First-principles data

Crystal  Symmetry  System  Functional  Remark  εs  lab value
Ba2CuO2Cl  R-3m, no. 166  +2% biaxial strain in (0001), no Poisson relaxation  PBEsol  -  9.7  -
ordered Sn0.5Ge0.5N  R3m, no. 160  -  PBE  -  11.2  -
ordered Sn0.75Si0.25C  P-43m, no. 215  biaxial ε∥ = +1.6%, (001) plane  LDA  -  13.1  -
tin disulfide (SnS2)  Fd-3m, no. 227  +1% biaxial strain in (001), no Poisson relaxation  PBE  doubtful  14.2  unstrained SnS2 (P-3m1): static permittivity 17.8 (in the basal plane)
ordered AlAs0.5P0.5  P-4m2, no. 115  -1.5% uniaxial deformation along [001]  PBE+D3(BJ)  -  10.7  -
ordered CdS0.75Se0.25  Pm, no. 6  -  r2SCAN  -  9.4  -
ordered In0.5Al0.5N  R-3m, no. 166  -  PBE  -  32.5  -
zinc-blende ZnTe  -  +3% uniaxial deformation along [110]  PBE  doubtful  12.5  unstrained ZnTe (cubic, F-43m): static permittivity 9.7 (298 K)
ScInN2  R-3m  at 8 GPa  PBEsol  -  35.5  -
tetragonal SiS2  I-42d  -  LDA  -  8.2  -
chalcopyrite CuAlSe2  I-42d  +3% biaxial strain in the (001) plane, other dimensions held  PBEsol  doubtful  11.0  unstrained CuAlSe2 (I-42d): static permittivity 8.28 (in the basal plane, polarised infrared reflectivity)
MgBeO2  P3m1, no. 156  -  PBEsol  -  10.5  -